Calculated properties

monoclinic CsRbSe4Te (Cm)
functional: PBEsol
remark: doubtful
mean electronic relative permittivity: 8.450
long-wavelength refractive index (mean over directions): 2.907

SnGeF4 (C2221)
functional: PBE
mean electronic relative permittivity: 3.009
long-wavelength refractive index (mean over directions): 1.734

cubic zinc telluride (F-43m)
functional: PBE
remark: doubtful
mean electronic relative permittivity: 9.172
long-wavelength refractive index (mean over directions): 3.029
lab value: electronic permittivity 7.28, refractive index 2.93 (cubic, point group -43m, single crystal, at 690 nm)

cubic Br3Cu4I (P-43m)
functional: PBEsol
remark: doubtful: differences from other cells or methods may come from unequal k-meshes, smearings or other settings
mean electronic relative permittivity: 8.191
long-wavelength refractive index (mean over directions): 2.862